Calculated properties

| formula | space group | system | experiment | method | remark | result |
|---|---|---|---|---|---|---|
| In3Ga3Se4Te2 | Cm | - | - | PET-OMat-S+D3(BJ) (machine-learned potential) | - | bulk modulus B 27 GPa |
| Hf3ZrO8 | Amm2 | V_O^{0} (site 4 of 6), 24-atom host supercell | - | PBEsol | - | largest displacement magnitude among host-lattice atoms 0.075 angstrom |
| vacancy-ordered double perovskite cesium hafnium chloride | - | (111) face, 11.9 Å thick layer | - | PET-MAD-S 1.6 (machine-learned potential) | - | γ_surf 0.07 J/m2 |
| TaWMoN3 | P3m1 | Hf_W, substituted fraction x = 1/4 | - | PBE | doubtful: it includes the strain energy of another functional's geometry | energy of substitution -3.61 eV |
| Na3BN2 | P21/c | neutral B vacancy, 24-atom cell, from the pure elements | - | LDA | doubtful: it includes the strain energy of another functional's geometry | formation energy E_f 4.77 eV |
| Ga3AlN4 | Cm | (010) surface, 4.7 Å film | Al0.25Ga0.75N (alloy): optical gap 4.2 eV (film, nanostructure, 10 K, approximate absorption edge, waveguide layer in GaN quantum dot heterostructure, photoluminescence excitation) | HSE06@PBE | - | calculated band gap 2.69 eV |
| chalcopyrite CuBS2 | - | Be_B, substituted fraction x = 1/8 | - | PBEsol | - | energy of substitution -0.89 eV |
| MoSeTe | P63mc | sheet, 4 layers | - | rVV10 | doubtful | work function 3.63 eV |
| fluorite-type PtAl2 | Fm-3m | - | volume 17.20 Å³/atom (diffraction) | MEAM (force field) | - | atomic volume 17.6 Å3/atom |
| Cu2ZnSnS4 (CZTS) | I-4 | In_Zn, substituted fraction x = 1/4 | - | vdW-DF2 | doubtful: it includes the strain energy of another functional's geometry | energy of substitution 1.12 eV |
| CoNiSi4 | Pmmn | - | - | PBEsol | - | unit-cell parameter a 3.766 angstrom; b lattice parameter 5.341 angstrom; c-axis length 7.545 angstrom; mass per unit volume 5.032 g/cc; ⟨dNN⟩ 2.291 angstrom; shortest interatomic distance 2.277 angstrom |
| simple cubic germanium | Pm-3m | (111) face, 7.7 Å thick layer | Ge (Fd-3m): surface energy 1.1 J/m² ((111) face, fracture energy, fracture experiments) | r2SCAN | - | γ_surf 0.68 J/m2 |